Calculated properties

GaAs (gallium(III) arsenide), (110) surface plane, slab thickness = 10.2 Å by LDA → ionization energy 5.13 eV; vs measured: ionisation energy = 5.47 eV ((110) face)
HfZrO4 (HZO) [Pmmn], (100) surface plane, slab thickness = 5.4 Å by PBEsol → ionization energy 4.70 eV
AgPS3 [C2/m], (010) surface, 13.5 Å film by RPBE → ionization energy 5.12 eV
BiSbSeTe2 [C2/m], nanosheet, 1L nanosheet by PBE+D3(BJ) → ionization energy 5.11 eV
GeSe (germanium monoselenide), antimony substitutional on selenium in a sheet, -1% in-plane biaxial strain, 1 in 16 substituted by HSE03 (remark: doubtful) → ionization energy 5.38 eV
SnS (tin(II) sulfide) [Pnma], (110) surface plane, slab thickness = 7.5 Å by WC → ionization energy 5.11 eV; vs measured: SnS (Pnma): ionisation energy = 4.71 eV (single crystal, 300 K, XPS)
GaTeCl [Pnnm], nanosheet, 1L nanosheet by r2SCAN+D3(BJ)-ATM → ionization energy 6.84 eV
WMoS2Se2 [Pm], nanosheet, 1L nanosheet by r2SCAN+D3(BJ) (remark: doubtful) → ionization energy 6.10 eV
tetradymite-type Sb2SeTe2 [R-3m], nanosheet, number of layers: 3 by rSCAN → ionization energy 4.72 eV
Li2AgAlN2 (lithium silver aluminum nitride) [Pmn21], (100) surface plane, slab thickness = 8.0 Å by PBE (remark: doubtful: the cells may differ in a second way, such as a distortion that only some of them made, so their differences needn't come from the stated change) → ionization energy 3.51 eV
GaAl2P3 (gallium aluminum phosphide) [I-4m2], (100) surface plane, slab thickness = 7.7 Å by PBEsol → ionization energy 5.63 eV
MoAsF [R3m], nanosheet, 1L nanosheet by HSE06 (remark: doubtful) → ionization energy 6.25 eV
BiAs (bismuth arsenide) [R3m], (11-20) surface plane, slab thickness = 4.2 Å by PBE → ionization energy 4.23 eV
K4HfCS6 [Imm2], (010) surface, 11.3 Å film by LDA → ionization energy 4.96 eV
wurtzite AlN [P63mc], (11-20) surface, 7.8 Å film by revPBE → ionization energy 5.54 eV; vs measured: AlN (P63mc): ionisation energy = 9.5 eV (air-exposed epitaxial film, unchanged after sputter and anneal, synchrotron ARUPS)
chalcopyrite lithium indium telluride, (110) surface plane, slab thickness = 9.2 Å by LDA → ionization energy 5.80 eV
Hf2ZrS6 (hafnium zirconium sulfide) [C2/m], nanosheet, number of layers: 2 by HSE06@PBE → ionization energy 6.87 eV
vacancy-ordered double perovskite rubidium hexachlorostannate, (111) surface plane, slab thickness = 17.5 Å by rSCAN → ionization energy 7.26 eV
α-SnSe [Pnma], sheet, 4 layers by PBEsol → ionization energy 4.45 eV; vs measured: SnSe (orthorhombic (GeS-type, Pnma)): ionisation energy = 4.92 eV ((100) face, XPS secondary cut-off)
BeCdHgSe3 (beryllium cadmium mercury selenide) [P3m1], (11-20) surface plane, slab thickness = 4.1 Å by LDA → ionization energy 6.09 eV
Ge6Si [C2/m], (100) surface plane, 16.3 Å film with H-terminated surfaces by LDA → ionization energy 4.23 eV
Sb2S3 (antimony(III) sulfide) [C2/m], nanosheet, 1L nanosheet by HSE06@PBE → ionization energy 6.52 eV
ScAlO3 (scandium aluminate) [R3c], (11-20) surface plane, slab thickness = 10.2 Å by PBE → ionization energy 6.65 eV
GeSiO4 [P21212], (010) surface, 7.0 Å film by HSE06 → ionization energy 8.52 eV